Computed values

WC+SOC run on Co (Fm-3m) (remark: doubtful) finished: N(E) within ~0.4 eV of E_F = 2.295 states/eV per atom
GGA-PBEsol run on PtFe (R-3m) (remark: not the ground state) finished: N(E) within ~0.4 eV of E_F = 1.131 states/eV per atom, maximum site-projected spin moment = 2.465 μB; vs measured: PtFe (P4/mmm): ordered moment 2.8 μB (for Fe)
GGA-PBE run on monoclinic Ta2W3CrC6 (Cm, no. 8) (remark: doubtful) finished: N(E) within ~0.4 eV of E_F = 0.450 states/eV per atom
GGA-PBEsol run on rhombohedral TiSn3S4Te4 (R3m, no. 160) finished: N(E) within ~0.4 eV of E_F = 0.391 states/eV per atom
revPBE run on monoclinic TiTaNbN3 (C2/c, no. 15) finished: N(E) within ~0.4 eV of E_F = 0.374 states/eV per atom
DFT-LDA run on trigonal TiMo2NbS8 (P3m1, no. 156), uniaxially strained by -3% along [1-100], zero transverse strain finished: N(E) within ~0.4 eV of E_F = 0.297 states/eV per atom
GGA-PBE run on rhombohedral Ta5W2C7 (R-3m, no. 166), uniaxial strain ε = -2% along [1-100] finished: N(E) within ~0.4 eV of E_F = 0.365 states/eV per atom, ΔE vs. the undeformed cell = 6.220 meV/atom, uniaxial stress σ (positive in tension) = -9.242 GPa
LDA (VWN) run on monoclinic Mg5Hg (P2/m, no. 10), in the unit cell of Mg5Zn finished: N(E) within ~0.4 eV of E_F = 0.336 states/eV per atom
DFT-LDA run on orthorhombic ZrTi3S8 (C222, no. 21), under biaxial strain of -1.5% in the (001) plane, other dimensions fixed finished: N(E) within ~0.4 eV of E_F = 0.273 states/eV per atom
GGA-PBE run on MnSe2 (Pa-3) finished: N(E) within ~0.4 eV of E_F = 0.660 states/eV per atom, degree of spin polarisation around E_F = -87.84 %, maximum site-projected spin moment = 1.144 μB; vs measured: MnSe2 (cubic, Pa-3): ordered moment 5 μB (for Mn, 4.2 K)
WC run on hexagonal Mg2Pt (P6222, no. 180), biaxially strained by +2% in the (10-10) plane finished: N(E) within ~0.4 eV of E_F = 0.347 states/eV per atom
GGA-PBE run on rhombohedral Li3Fe3NbO8 (R-3m, no. 166), uniaxially strained by +1.5% along [0001], zero transverse strain (remark: doubtful) finished: N(E) within ~0.4 eV of E_F = 0.327 states/eV per atom, degree of spin polarisation around E_F = -76.89 %
GGA-PBE run on TiVCo2Si2 (P21/m), -2% biaxial strain in the (001) plane (remark: doubtful: the average over energy may be far from the value at the Fermi level itself, and can even change the other way) finished: N(E) within ~0.4 eV of E_F = 0.732 states/eV per atom
r²SCAN+rVV10 run on Mo (I4/mmm) finished: N(E) within ~0.4 eV of E_F = 0.816 states/eV per atom
rev-vdW-DF2 run on monoclinic VMo3Te2S6 (Pm, no. 6), uniaxial strain ε = +0.8% along [100] finished: N(E) within ~0.4 eV of E_F = 0.404 states/eV per atom
GGA-PBE run on tetragonal CuMnSb (I-4m2, no. 119), uniaxial strain ε = -1.5% along [100] finished: N(E) within ~0.4 eV of E_F = 0.320 states/eV per atom, maximum site-projected spin moment = 4.306 μB; vs measured: unstrained CuMnSb (cubic half-Heusler, F-43m): ordered moment 3.95 μB (for Mn)
GGA-PBEsol run on Cu2FeSnSe4 (Fmm2), -0.8% biaxial strain in the (100) plane finished: N(E) within ~0.4 eV of E_F = 0.418 states/eV per atom, maximum site-projected spin moment = 3.038 μB
SCAN run on trigonal Sb8Se3Te (P3m1, no. 156), biaxially strained by -3.6% in the (0001) plane finished: N(E) within ~0.4 eV of E_F = 0.385 states/eV per atom
GGA-PBEsol run on orthorhombic Pt2Ge3 (Pnma, no. 62), uniaxial strain ε = +1.6% along [001] finished: N(E) within ~0.4 eV of E_F = 0.256 states/eV per atom, ΔE vs. the undeformed cell = 2.158 meV/atom, uniaxial stress σ (positive in tension) = 2.582 GPa
GGA-PBEsol run on cubic Ba4As3 (I-43d, no. 220), uniaxial strain ε = -1.5% along [001] finished: N(E) within ~0.4 eV of E_F = 0.654 states/eV per atom, ΔE vs. the undeformed cell = 1.516 meV/atom, uniaxial stress σ (positive in tension) = -0.886 GPa
DFT-LDA run on orthorhombic NbW3S8 (Pmm2, no. 25), sheared by +1.5% between the [100] and [001] axes finished: N(E) within ~0.4 eV of E_F = 0.230 states/eV per atom
r²SCAN run on monoclinic Zr2TiN3 (C2/m, no. 12), 44% unlike-species pairs, C2/m ordering finished: N(E) within ~0.4 eV of E_F = 0.364 states/eV per atom
optB86b-vdW run on Na5LiSe6 (P-62m) (remark: doubtful: the k-mesh, or the interpolation on it, may be too coarse) finished: N(E) within ~0.4 eV of E_F = 0.263 states/eV per atom
DFT-LDA run on tetragonal YRu4Al8 (I4/mmm, no. 139), in the unit cell of YFe4Al8 finished: N(E) within ~0.4 eV of E_F = 0.659 states/eV per atom
GGA-PBE run on Sn4S3Se3Te2 (Pm), on the lattice of Pt4S3Se3Te2 finished: N(E) within ~0.4 eV of E_F = 0.278 states/eV per atom
GGA-PBEsol run on rhombohedral Ni4Sb3S5 (R3, no. 146) finished: N(E) within ~0.4 eV of E_F = 0.526 states/eV per atom
RPBE run on monoclinic Hf5Zr3Si8 (C2, no. 5) finished: N(E) within ~0.4 eV of E_F = 0.319 states/eV per atom
GGA-PBE run on Mg2GeCo3O6 (P3m1) finished: N(E) within ~0.4 eV of E_F = 0.667 states/eV per atom, degree of spin polarisation around E_F = -89.90 %, maximum site-projected spin moment = 2.591 μB
GGA-PBE run on orthorhombic MoReCo2P2 (Pmn21, no. 31) finished: N(E) within ~0.4 eV of E_F = 0.741 states/eV per atom
AM05 run on tetragonal Nb3Si (I-4, no. 82), biaxially strained by -0.75% in the (001) plane finished: N(E) within ~0.4 eV of E_F = 0.811 states/eV per atom
GGA-PBE run on monoclinic Ta5HfC3Si3 (Cm, no. 8) finished: N(E) within ~0.4 eV of E_F = 0.397 states/eV per atom
GGA-PBEsol run on orthorhombic InHgO (Cmme, no. 67), at p = 9 GPa finished: N(E) within ~0.4 eV of E_F = 0.363 states/eV per atom